Simulation summary

optB86b-vdW run on TlCs3TeS (space group No. 11) finished: computed energy band gap = 1.86 eV
hybrid DFT (HSE06) run on BeB2O4 (space group No. 33) finished: computed energy band gap = 10.38 eV
hybrid DFT (HSE06) run on VNbF6 (space group No. 225) finished: computed energy band gap = 1.84 eV
hybrid DFT (HSE06) run on SrGeOS2 (space group No. 19) finished: computed energy band gap = 4.39 eV; vs observed: band gap = 3.9 eV (298 K, UV-vis diffuse reflectance)